{"compound": "ordered Zn₀.₅Hg₀.₅Te", "space_group": "R3m, rhombohedral", "system": "(0001)-plane biaxial strain: +2%", "method": "LDA", "mean atomic volume [Å³ per atom]": 31.3}
{"compound": "ScYSi₂O₇", "space_group": "C2, monoclinic", "system": "(100)-plane biaxial strain: -0.8%", "method": "PBEsol", "mean atomic volume [Å³ per atom]": 12.0}
{"compound": "TaVCo4", "space_group": "F-43m", "system": "-3.6% uniaxial strain along [001]", "method": "PBEsol", "mean atomic volume [Å³ per atom]": 11.5}
{"compound": "ZrSnS4", "space_group": "P-4m2", "method": "PET-MAD-S 1.6 (machine-learned potential)", "mean atomic volume [Å³ per atom]": 22.0}
{"compound": "GaIn₂P₃", "space_group": "P3m1, trigonal", "system": "(0001)-plane biaxial strain: +0.5%", "method": "PET-OMat-S (machine-learned potential)", "mean atomic volume [Å³ per atom]": 24.8}
{"compound": "Ga₂In₃BN₆", "space_group": "P3m1, trigonal", "system": "under 5 GPa", "method": "PET-OMAD-S (machine-learned potential)", "mean atomic volume [Å³ per atom]": 12.2}
{"compound": "ordered Mg₀.₇₅Zn₀.₂₅O", "space_group": "Imm2, orthorhombic", "method": "PBE", "mean atomic volume [Å³ per atom]": 11.5}
{"compound": "Cd₃BeS₂Se₂", "space_group": "P3m1, trigonal", "method": "PET-OMAD-S (machine-learned potential)", "mean atomic volume [Å³ per atom]": 23.6}
{"compound": "spinel Rh₂CuSe₄", "method": "PET-OMAD-S (machine-learned potential)", "mean atomic volume [Å³ per atom]": 19.0}
{"compound": "MoTaV₂C₄", "space_group": "C2/m, monoclinic", "method": "PET-OMat-S (machine-learned potential)", "mean atomic volume [Å³ per atom]": 10.0}
{"compound": "PdRuGe₂", "space_group": "P2₁, monoclinic", "method": "PET-OMat-S (machine-learned potential)", "mean atomic volume [Å³ per atom]": 15.0}
{"compound": "NbHfPb₂O₆", "space_group": "P4/mmm, tetragonal", "method": "CHGNet 0.3.0 (machine-learned potential)", "mean atomic volume [Å³ per atom]": 14.1}
{"compound": "monoclinic ZrO2", "space_group": "P21/c", "lab value": "volume = 11.72 Å³/atom (diffraction)", "method": "PBEsol", "mean atomic volume [Å³ per atom]": 11.6}
{"compound": "Bi₅AsSe₃Te₃", "space_group": "P3m1, trigonal", "system": "(0001)-plane biaxial strain: +3%", "method": "GFN1-xTB (tight binding)", "mean atomic volume [Å³ per atom]": 27.9}
{"compound": "Sn₂CaSrO₆", "space_group": "I4̄2m, tetragonal", "method": "LDA", "mean atomic volume [Å³ per atom]": 12.5}
{"compound": "ordered Sn₀.₁₂₅Si₀.₃₇₅Ge₀.₅", "space_group": "Amm2, orthorhombic", "method": "PET-OMat-S (machine-learned potential)", "mean atomic volume [Å³ per atom]": 23.8}